When the (101) surface of Co2CuAl4 [I4/mmm] (11.0 Å film) is calculated with DFT-r2SCAN, the average nearest-neighbor distance ⟨dNN⟩ is 2.495 Å, the film thickness measured between the outermost atomic centers is 10.16 Å and the minimum interatomic distance is 2.288 Å.
When Ga2Ni2LaMg [P-3m1, trigonal] is calculated with DFT-PBEsol, the incompressibility is 92 GPa.
When neutral Va_{O} in H4FeO2Br2 [C2/m, monoclinic] (36-atom simulation cell) is calculated with SCAN+rVV10, the net spin magnetisation per cell is 16 μ_B and the largest on-site spin moment is 3.649 μ_B.
When a 2D slab of ordered GaTe0.25S0.75 [Cm, monoclinic] (number of layers: 2) is calculated with HISS+SOC (remark: doubtful), the conduction band minimum below the vacuum level is 3.27 eV.
When Pb_{Sn} in ordered ZnSn0.5Ge0.5As2 [I-4, tetragonal] (1 out of 5) is calculated with DFT-r2SCAN, the substitution energy E_sub is 0.59 eV.
We ran DFT-r2SCAN on Sb substituting for Nb in NbPt2 [Immm] (1 in 9) and found that its density of electronic states g(E) within roughly 0.4 eV on either side of the Fermi level is 0.553 states/eV per atom.
We ran DFT-HSE06 on the CdSbP(100) surface [C2, monoclinic] (8.8 Å thin film) and found that its conduction band minimum below the vacuum level is 3.97 eV.
We ran MACE-MPA-0 (machine-learned potential) on BiIn [P-6m2, hexagonal] and found that its volume is 30.5 Å³ per atom. In experiments on BiIn (P4/nmm), the volume is 29.88 Å³/atom (diffraction).
We ran r2SCAN+rVV10 on the Ni3La2Si2(001) surface [C2/m, monoclinic] (5.9 Å thin film) and found that its density of electronic states g(E) within roughly 0.2 eV on either side of the Fermi level is 0.715 states/eV per atom.
We ran GAM on the (11-20) surface of Sr2CN2F2 [P-3m1] (6.0 Å film) (remark: doubtful: it includes the strain energy of another functional's geometry) and found that its E_surf is 0.59 J m-2.
We ran DFT-r2SCAN on neutral Va_{N} (site 6 of 6) in Ti2NbCr3N6 [P3m1, trigonal] (48-atom simulation cell) and found that its average outward relaxation of the first-neighbor shell around the defect is 0.022 Å and its greatest distance moved by any host atom is 0.057 Å.
When La4Te3S [R-3m] is calculated with PET-OMat-S (machine-learned potential), the lowest ω_opt(Γ) (< 0 if imaginary) is 56.25 cm^-1.
We ran DFT-HSE06 on the GaMg3(111) surface [Pm-3m, cubic] (7.5 Å thin film) and found that its workfunction is 3.90 eV.
We ran DFT-HSE06 on the Au3Pd3Mg(0001) surface [P6_3/m, hexagonal] (9.3 Å thin film) and found that its calculated VBM–CBM gap is 0.00 eV.
We ran r2SCAN+rVV10 on Ta4NiP [P4/mcc] and found that its calculated VBM–CBM gap is 0.00 eV.
We ran DFT-HSE06 on D024 Pd3Ti and found that its calculated VBM–CBM gap is 0.00 eV.
When Co8Rh5Ir3 [P3m1, trigonal] is calculated with r2SCAN+rVV10 (remark: doubtful: it includes the strain energy of another functional's geometry), the enthalpy of formation is 0.05 eV/atom.
We ran SevenNet-0 (machine-learned potential) on Cs4IrS4 [C2/m] (remark: not the ground state; doubtful: it relaxed to a cell whose proportions differ from the given one's by over 8%) and found that its Voigt–Reuss–Hill shear modulus is 5.86 GPa, its VRH Young's modulus is 15.47 GPa, its frequency of the highest optical mode at Γ in the computed cell is 349.1 cm^-1, its Voigt-Reuss-Hill Poisson ratio ν_VRH is 0.319, its speed of sound (longitudinal, polycrystalline) is 2.313 km/s and its speed of sound (shear waves, polycrystal) is 1.192 km/s.
When TiSiO4 [P6_3mc, hexagonal] is calculated with SevenNet-l3i5+D3(BJ) (machine-learned potential), the enthalpy of formation is -2.84 eV/atom.
When Zn_{Cu} (site 2 of 3) in Al6Cu3NiCo2 [Cm, monoclinic] (1 out of 9) is calculated with BEEF-vdW (remark: doubtful: it includes the strain energy of another functional's geometry), the substitution energy E_sub is 0.75 eV.
When the (11-20) surface of HfTiPd4Al2 [P-6m2] (8.4 Å film) is calculated with DFT-HSE06 (remark: doubtful: it includes the strain energy of another functional's geometry), the E_surf is 1.86 J m-2.
When AlCoFe4 [P4/mmm, tetragonal] is calculated with PBEsol+DMFT, the maximum PM-phase persistent d-shell moment is 2.315 μ_B and the largest equal-time local magnetic moment of any d shell is 2.629 μ_B.
When a neutral Li interstitial in FrZnAs [P63/mmc] (24-atom cell, from the pure elements) is calculated with r2SCAN+D3(BJ)-ATM, the E_f is 1.54 eV.
We ran BEEF-vdW on neutral Va_{Zn} (site 2 of 4) in ordered Cd0.5Zn0.5S0.875Te0.125 [Pm, monoclinic] (32-atom supercell, elemental reference states) (remark: doubtful: it includes the strain energy of another functional's geometry) and found that its E_f is 2.63 eV.